First-principles data

Crystal; Symmetry; System; Functional; Remark; Result; expt.
dimanganese phosphide; I4/mcm, No. 140; -; HSE06; without LO-TO splitting; highest optical phonon frequency at Γ 518 cm-1; -
TiAg; P-6m2, No. 187; -; optB88-vdW; -; E_f 0.0 eV atom⁻¹; TiAg (P4/nmm): formation enthalpy = -3.199 kJ/mol (powder, direct synthesis calorimetry)
NiNb₂; I4/mcm, No. 140; -; HSE06; -; mean atomic volume 15 Å3/atom; -
Ni₃Ti₂; C2/m, No. 12; at the lattice parameters of Ti₂Pt₃; SOGGA; -; near-Fermi-level density of states (DOS, window half-width ≈ 0.2 eV) 1.137 states/eV per atom; -
CdHgS2; C2; -; rVV10; -; "maximum phonon frequency at Γ (simulation cell) 307.4 cm-1; energy relative to the composition-weighted average of HgS and CdS in their P3221 forms 15.14 meV/atom"; -
Rh₃Mo₂Mg; P4/mmm, No. 123; -; PBEsol; -; mean atomic volume 14 Å3/atom; -
Fe₂BaC₂; I4/mmm, No. 139; -; PBEsol; without LO-TO splitting; highest optical phonon frequency at Γ 628 cm-1; -
KIF₂; P6₃/mmc, No. 194; (10-10) biaxial strain, ε∥ = +3%, ε⊥ = 0; HSEsol; -; calculated band gap 2.9 eV; -
ZnHg₃Se₄; R3m, No. 160; -; r2SCAN; -; lowest zone-center optical phonon frequency (negative if imaginary) 17.22 cm-1; -
HfTiGe4; Amm2; +1.2% biaxial strain in the (001) plane; PBEsol; -; "near-Fermi-level density of states (DOS, window half-width ≈ 0.2 eV) 0.336 states/eV per atom; strain energy per atom 3.623 meV/atom; average in-plane stress (σxx + σyy)/2 (tensile > 0) 2.851 GPa"; -
Ti3Zr; Cmmm; -; r2SCAN+rVV10; doubtful: it includes the strain energy of another functional's geometry; E_f 0.1 eV atom⁻¹; -
Ag₂SrBaP₂; P-3m1, No. 164; -; N12; -; E_f -0.6 eV atom⁻¹; -
Al₂CS; I-42d, No. 122; -; optB88-vdW; -; E_f -0.8 eV atom⁻¹; -
L12 Ir₃Nb; -; +2% uniaxial strain parallel to [111]; r2SCAN; -; "near-Fermi-level density of states (DOS, window half-width ≈ 0.2 eV) 0.355 states/eV per atom; ⟨vF⟩ 6.450 10⁵ m/s; strain energy per atom 11.15 meV/atom; tension-positive uniaxial stress 11.85 GPa"; -
Z phase (CrTaN); -; -0.75% biaxial strain parallel to (001); r2SCAN; -; lowest zone-center optical phonon frequency (negative if imaginary) 112.4 cm-1; -
AgCaSeCl; R-3m, No. 166; +3% biaxial strain parallel to (0001); r2SCAN+D3(BJ); without LO-TO splitting; highest optical phonon frequency at Γ 245 cm-1; -